As measured, TiBaO3 (Pm-3m) has a band gap of 3.41 eV (thermal gap from high-temperature equilibrium conductivity (above 600 C), conductivity minimum vs PO2). According to DFT (PBE), cubic TiBaO3 (Pm-3m) has a computed E_gap of 1.76 eV. As measured, unstrained Sn4Ir (I41/acd) has a band gap of 0 eV (a metal, no gap). At the DFT (PBEsol) level, PtSn4-type Sn4Ir ((001) in-plane biaxial strain of -1.5%) shows a computed E_gap of 0.00 eV. According to DFT (PBE), rhombohedral Al2CTe (R3m) (remark: doubtful: so small a gap may close between the k-points) has a computed E_gap of 0.08 eV. According to HSE06@PBE, orthorhombic GaIn2P3 (Imm2) (+3.38% shear, axes [010] and [100]) has a computed E_gap of 1.58 eV. At the DFT-LDA level, Zn6GaBi (R-3m) shows a computed E_gap of 0.00 eV. At the PBE0@PBE level, trigonal ZnMg2O3 (P-3m1) ((0001) in-plane biaxial strain of +1%) shows a computed E_gap of 4.73 eV. According to RPBE, InGa2AlS6 (Cm) has a computed E_gap of 1.32 eV. At the WC level, rhombohedral FeBiO3 (R3c) ((0001) in-plane biaxial strain of +2.4%) shows a computed E_gap of 0.81 eV.